Ga3AlAs2PSb (Pm) / PW91 / formation energy -0.34 eV per atom
YRh2 (Fd-3m), neutral H interstitial, 24-atom cell / DFT (LDA) / electronic density of states near the Fermi level (within about 0.4 eV) 0.674 states/eV per atom
InN (indium nitride), (10-10) film, around 12 angstroms thick, outermost indium swapped out for aluminum / HSE06@PBE / computed bandgap energy 1.13 eV
KMo3S3 (P63/m), (0001) surface, 4.4 Å film / DFT-HSE06 / computed bandgap energy 0.82 eV
tetragonal PbF2 (lead(II) fluoride) (P4_12_12), (0 0 1) surface, d_slab = 6.0 Å / HSE06@PBE / computed smallest direct gap 5.599 eV [measured: bulk PbF2 (CaF2 type, Fm-3m): band gap = 5.0 eV (approximate)]
W2Mo3 (C2/m), (110) surface, 12.6 Å film / DFT-PBEsol / vacuum work function 4.44 eV
cubic CsO4Cl, (0 0 1) surface, d_slab = 8.1 Å / DFT-PBE / surface energy γ 0.05 J/m2
monoclinic CuF2 (P21/c), (001) surface, 11.7 Å film / DFT-r2SCAN / electronic density of states near the Fermi level (within about 0.2 eV) 0.661 states/eV per atom
B1 cesium chloride, (0 0 1) surface, d_slab = 13.8 Å / r2SCAN+D3(BJ) / electron affinity 0.65 eV
Nb (niobium), (1 1 1) surface, d_slab = 8.5 Å / DFT-r2SCAN / vacuum work function 3.72 eV [measured: work function = 4.36 eV (bcc, single crystal, (111) face)]
trigonal ordered Hg0.25Zn0.75Te (P3m1), Al_Zn (site 1 of 3), with 16.7% aluminum / DFT-r2SCAN / computed widest gap in the density of states around E_F 0.292 eV / computed E_LUMO − E_HOMO 0.000 eV
rhombohedral AgLiCl2 (R-3m), (10-10) surface, d_slab = 8.6 Å / DFT-r2SCAN / surface energy γ 0.34 J/m2
Ge (germanium) / PET-OMAD-S (machine-learned potential) / V/N 22.8 Å^3/atom [measured: volume = 22.63 Å³/atom (diffraction)]
monoclinic Nb2Cr2CN (P2_1/m) / DFT-PBEsol / unit-cell parameter a 6.083 angstrom / lattice parameter b 3.035 angstrom / c-axis lattice parameter 7.220 angstrom / density 7.869 g/cm3 / avg. NN distance r_NN 2.041 angstrom / lattice angle β of the conventional cell 90.04 deg
WSBr (F-43m), Nb substituting for W, 1 in 8 / BLYP (remark: doubtful) / net magnetic moment of the simulation cell (spin only) 1 Bohr magnetons / maximum local spin moment 0.224 Bohr magnetons
α-magnesium hydride, (1 0 0) surface, d_slab = 15.6 Å / DFT-PBEsol / film thickness measured between the outermost atomic centers 15.47 angstrom / minimum atomic pair distance r_min 1.883 angstrom
NbMo5 (Cmmm) / DFT-PBE / electronic density of states near the Fermi level (within about 0.2 eV) 0.549 states/eV per atom
zincblende gallium bismuthide, (1 1 0) surface, d_slab = 9.1 Å / DFT-PBE / surface energy γ 0.31 J/m2
wurtzite AlAs (P63mc) / MS2 / computed bandgap energy 2.13 eV [measured: AlAs (zincblende, F-43m): band gap = 2.15 eV (298 K)]
ordered WZrS3Te0.5Se0.5, sheet / DFT-r2SCAN / electronic density of states near the Fermi level (within about 0.4 eV) 0.455 states/eV per atom
trigonal ordered Hg0.25Zn0.75S (P3m1), Au_Zn (site 5 of 6), with 5.56% gold / DFT-PBEsol / computed E_LUMO − E_HOMO 0.000 eV
trigonal Hf2TiC3 (P-3m1), Nb_Ti, sublattice concentration 1/4 / PET-OMat-S (machine-learned potential) / substitution energy E_sub 0.14 eV
Fe2PtPd (Pmmm), (110) surface, 8.7 Å film / WC (remark: doubtful: it includes the strain energy of another functional's geometry) / surface energy γ 2.20 J/m2
monoclinic Zr5CN4 (C2/m) / DFT-PBEsol / unit-cell parameter a 10.73 angstrom / lattice parameter b 3.236 angstrom / c-axis lattice parameter 7.929 angstrom / density 7.265 g/cm3 / avg. NN distance r_NN 2.270 angstrom / lattice angle β of the conventional cell 119.5 deg
orthorhombic Ga3As2Sb (Imm2), (0 1 0) surface, d_slab = 18.5 Å / DFT-PBEsol / surface energy γ 0.69 J/m2
orthorhombic Ta2WTiSi4 (Pmm2), neutral Ta_Ti, simulation box of 32 atoms / DFT-PBEsol / electronic density of states near the Fermi level (within about 0.4 eV) 0.453 states/eV per atom
cubic InSn3 (Fm-3m) / DFT (LDA) (remark: doubtful: it includes the strain energy of another functional's geometry) / mixing energy relative to In and Sn in the Im-3m structure 16.66 meV per atom
rhombohedral PbSiGe2 (R3m), (11-20) surface, d_slab = 6.2 Å / DFT-PBEsol / vacuum work function 4.69 eV
triclinic TeSe5 (P1) / DFT-PBEsol / mixing energy relative to Te and Se in the P3121 structure -3.134 meV per atom
Ga2Al5As7 (P1), neutral Ga vacancy, 28-atom cell, from the pure elements / DFT-PBE (remark: doubtful: it includes the strain energy of another functional's geometry) / energy of formation 3.48 eV
Ta2ZrN3 (P-62m), (10-10) surface, 18.3 Å film / optB88-vdW / vacuum work function 5.15 eV
monoclinic Ge2Hf3SiN8 (Pm) / DFT-PBEsol / mean nearest-neighbour (NN) distance of silicon for a coordination number of 4 1.804 angstrom / mean nearest-neighbour (NN) distance of hafnium for a coordination number of 4 2.025 angstrom